According to DFT (r2SCAN), Sn23Rh6Y7 [P-3m1, trigonal] has a rhodium electric field gradient (Vzz) of 3.01 ×10²¹ V/m² and an EFG asymmetry parameter η at the Rh site of 0.31. According to DFT (r2SCAN), Ga2Ru2BaB [P4/mmm, tetragonal] has a dNN(Ru–B) of 2.11 Å, a dNN(Ru–Ga) of 2.55 Å and a dNN(Ba–B) of 3.05 Å. At the DFT (r2SCAN) level, TaNpNa2N4 [P2/m, monoclinic] shows a tantalum electric field gradient (Vzz) of -30.2 ×10²¹ V/m², an EFG asymmetry parameter η at the Ta site of 0.61, a modulus of the tantalum nuclear quadrupole coupling e²Qq/h of 2315 MHz and a maximum tantalum nuclear quadrupole resonance (NQR) frequency of 477 MHz. At the DFT (r2SCAN) level, Mg3Ce [Fm-3m, cubic] shows a density of electronic states at εF of 0.57 per eV per atom. At the r²SCAN+rVV10 level, HgAsBr [P21/m, monoclinic] shows a computed minimum direct band gap of 1.60 eV and a bandgap calculated with spin–orbit coupling (SOC) of 1.40 eV. At the DFT (r2SCAN) level, W4AlS8 [F-43m, cubic] shows a saturation magnetic polarisation Js of 0.050 T and a DOS spin polarization at EF of -96 %. According to DFT (r2SCAN), Sc3MgIr4 [R-3m] has an unscreened intraband plasma energy of 6.03 eV, a lowest-energy plasmon of 12.72 eV, a localised surface plasmon Q factor (−ε1/ε2) for 633 nm light of 0.57, a percentage of solar radiation absorbed by an opaque slab of 38 %, a visible transmittance T_vis at a film thickness of 10 nm of 36 % and a hyperbolic window width of 0.00 eV. According to DFT (r2SCAN), Zn3Ir2La [P6/mmm, hexagonal] has an average partial charge on lanthanum by Bader partitioning of 1.58 e, an average partial charge on iridium by Bader partitioning of -1.14 e and an average partial charge on zinc by Bader partitioning of 0.23 e. According to DFT (r2SCAN), Nb6Mo5Ge [Immm] has a V/N of 16.7 Å^3/atom. According to DFT (r2SCAN), InPdRh2Sc4 [R-3m, rhombohedral] has a modulus of the indium nuclear quadrupole coupling e²Qq/h of 9.46 MHz and a maximum indium nuclear quadrupole resonance (NQR) frequency of 1.58 MHz. According to r²SCAN+rVV10, cesium strontium chloride (CsSrCl3) [P4/mbm, tetragonal] has a K/G of 2.32, a longitudinal sound velocity of 3.48 km/s, a transverse sound velocity of 1.82 km/s, an average speed of sound of 2.04 km/s, a Debye temperature of 186 K and a theoretical minimum κL of 0.37 W/(m K). At the hybrid DFT (HSE06) level, ordered MgSiAs0.5P1.5 [C2, monoclinic] shows a computed band gap Eg of 1.93 eV. According to DFT (r2SCAN), RuYLa2Ca [P4/mmm, tetragonal] has a calcium electric field gradient (Vzz) of 0.18 ×10²¹ V/m², an EFG asymmetry parameter η at the Ca site of 0.00, a modulus of the calcium nuclear quadrupole coupling e²Qq/h of 0.175 MHz, a maximum calcium nuclear quadrupole resonance (NQR) frequency of 0.038 MHz, a lanthanum electric field gradient (Vzz) of -3.50 ×10²¹ V/m² and an EFG asymmetry parameter η at the La site of 0.75. According to r²SCAN+rVV10, C2H6Br2SSe [P21/c, monoclinic] has a linear pressure coefficient of Eg of -23.2 meV/GPa, a computed derivative of the band gap with respect to ln V of 0.26 eV, a computed direct band gap deformation potential ∂Eg,dir/∂ln V of 0.26 eV and a B of 11.3 GPa. At the DFT (r2SCAN) level, Rh3Ir [P4/mmm] shows a colour parameter L* of 92, a CIELAB a* (+ red, − green) of -1, a CIELAB b* (+ yellow, − blue) of 3 and a CIE 1976 a,b chroma of 3. At the r²SCAN+rVV10 level, Ta2VSe2S4 [Cm] shows a net magnetization of 0.00 μB/atom. At the r²SCAN+rVV10 level, Sc2LaRb3Se6 [C2/m, monoclinic] shows a 4p orbital population per Rb atom (occupied states) of 6.0, an occupied Rb 4p band center relative to the valence band maximum of -10.65 eV, a 5d orbital population per La atom (occupied states) of 1.8, a 4f orbital population per La atom (occupied states) of 0.2, an occupied La 4f band center relative to the valence band maximum of -0.94 eV and a 3d orbital population per Sc atom (occupied states) of 1.5. At the DFT (r2SCAN) level, MoGaScO6 [P42nm, tetragonal] shows an effective hole mass parallel to the ab plane of 1.9 m₀ and a mh* (∥ c) of 2.5 m₀. According to DFT (r2SCAN), Ga5Au3Ca2 [Cmc21, orthorhombic] has a plasma energy of 4.34 eV, an RMS Fermi velocity of 6.56 ×10⁵ m/s, a resistivity–mean free path product (ρλ) of 17.9 ×10⁻¹⁶ Ω m², a plasma frequency along the direction where it is lowest of 3.04 eV, a largest principal plasma frequency of 5.25 eV and a ρλ along the most favorable axis of 12.3 ×10⁻¹⁶ Ω m². According to DFT (r2SCAN), RuHf3N [Cmcm, orthorhombic] has a bulk resistivity times mean free path along the axis where the product is largest of 34.3 ×10⁻¹⁶ Ω m². According to DFT (r2SCAN), Ag2SrP2 [I4/mmm, tetragonal] has a plasma energy of 2.58 eV, an RMS Fermi velocity of 3.98 ×10⁵ m/s, a resistivity–mean free path product (ρλ) of 34.8 ×10⁻¹⁶ Ω m², a plasma frequency along the direction where it is lowest of 2.19 eV, a largest principal plasma frequency of 3.22 eV and a ρλ along the most favorable axis of 20.2 ×10⁻¹⁶ Ω m². According to DFT (r2SCAN), Pt2CeCaAs2 [P-3m1, trigonal] has an electronic density of states N(EF) with SO coupling of 0.83 per eV per atom. According to r²SCAN+rVV10, C13H8Br3NO [P-1, triclinic] has a ΔE(VB1–VB2) of 0.02 eV. At the r²SCAN+rVV10 shifted to the HSE06 gap level, C20H44Li2N4 [P-1, triclinic] shows a 589 nm refractive index along an indicatrix axis inclined at 44° to b of 1.62, a refractive index at 589 nm in a direction 10° from the a axis of 1.63 and an index of refraction at 589 nm for light polarized 40° from the c-axis of 1.65. In the lab, PtO2 (P-3m1) shows a band gap of 1.8 eV (nanostructure, quoted from Jin et al.). At the hybrid DFT (HSE06) level, rutile PtO2 [P42/mnm] shows a computed band gap Eg of 0.65 eV. According to DFT (r2SCAN), EuK2F6 [Immm, orthorhombic] has a Eu local moment of 5.51 μB. At the DFT (r2SCAN) level, Zn3AuCa [Cmcm, orthorhombic] shows a hyperbolic window width of 0.00 eV and an average interband ε₂ between 800 and 2500 nm of 38. At the DFT (r2SCAN) level, Bi6Rh7La4 [Im-3m, cubic] shows an intensity reflection coefficient at 450 nm of 45 %, an intensity reflection coefficient at 550 nm of 43 %, an intensity reflection coefficient at 633 nm of 47 % and an intensity reflection coefficient at 650 nm of 48 %. At the DFT (r2SCAN) level, SmAlGe [I41md] shows a bulk elastic modulus of 85 GPa. According to DFT (r2SCAN), potassium silver nitrate (KAg(NO3)2) [P21/c, monoclinic] has a K/G of 2.48, a longitudinal sound velocity of 3.52 km/s, a transverse sound velocity of 1.80 km/s, an average speed of sound of 2.02 km/s, a Debye temperature of 251 K and a theoretical minimum κL of 0.69 W/(m K). At the DFT (r2SCAN) level, SnLa2SrN4 [Cmcm, orthorhombic] shows a heat of formation of -0.94 eV/atom. At the r²SCAN+U level, RhCu3Rb2F12 [R-3m, rhombohedral] shows a computed minimum direct band gap of 0.48 eV.